DFT results

[DFT-HSE06] ordered GaSb0.5P0.5 (I-42d): cell volume per atom = 24.2 Å³ per atom
[DFT-r2SCAN] MgZn2O3 (Cmc2_1): cell volume per atom = 11.8 Å³ per atom
[DFT-r2SCAN] LuYO3 (P3m1): cell volume per atom = 13.1 Å³ per atom
[DFT-r2SCAN] Hf3Tc2Pd (P4/mmm): cell volume per atom = 17.5 Å³ per atom
[DFT-r2SCAN] Ca4Hg3Sb (I4/mmm): cell volume per atom = 27.1 Å³ per atom
[DFT-r2SCAN] MnCo3Ge2 (P-3m1): cell volume per atom = 11.7 Å³ per atom
[DFT-r2SCAN] Zr3Zn3C (Fd-3m): cell volume per atom = 16.1 Å³ per atom
[r²SCAN+rVV10] La3SiBr3 (I4_132): cell volume per atom = 32.2 Å³ per atom [lab value: volume 32.08 Å³/atom (diffraction)]